Computed values

Calculations on ScAlO3 perovskite (Pnma) with DFT-r2SCAN yield a V/N of 9.3 Å^3/atom. Experiment gives ScAlO3 (Pnma) a volume of 9.30 Å³/atom (293 K, diffraction).
With vdW-DF3-opt2, we obtain for CsGaS2-mC16 a V/N of 30.0 Å^3/atom. In experiments on CsGaS2 (C2/c), the volume is 30.83 Å³/atom (diffraction).
Calculations on VSCl (P-3m1, No. 164) with r²SCAN+rVV10 yield a V/N of 20.0 Å^3/atom.
With DFT-r2SCAN, we obtain for Ca2CrWO6 (C2/m) a V/N of 11.3 Å^3/atom.
Calculations on SrCr2O4 (P2_1/m, No. 11) with r²SCAN+U yield a V/N of 12.6 Å^3/atom. When SrCr2O4 (Pmmn) is measured, the volume is 12.51 Å³/atom (diffraction).
Calculations on barium disilicate (BaSi2O5) (Cmc2_1, No. 36) with DFT-PBE yield a V/N of 18.2 Å^3/atom. Experimentally, BaSi2O5 (Pnma) has a volume of 15.05 Å³/atom (diffraction).
With DFT-r2SCAN, we obtain for Fe7Ge (Im-3m, No. 229) a V/N of 11.9 Å^3/atom.
Calculations on AgBaSeF (P4/nmm, No. 129) with DFT-r2SCAN yield a V/N of 22.5 Å^3/atom.
Calculations on Li2MgH4 (Pbam, No. 55) with DFT-r2SCAN yield a V/N of 9.4 Å^3/atom.
With DFT-r2SCAN, we obtain for LiBaSb (F-43m, No. 216) a V/N of 38.6 Å^3/atom. When LiBaSb (P63/mmc) is measured, the volume is 31.22 Å³/atom (293 K, diffraction).
With HSEsol, we obtain for BaAl2SiTe6 (P1, No. 1) a V/N of 32.9 Å^3/atom.
With DFT-r2SCAN, we obtain for FeCoP (P-62m) a V/N of 10.8 Å^3/atom.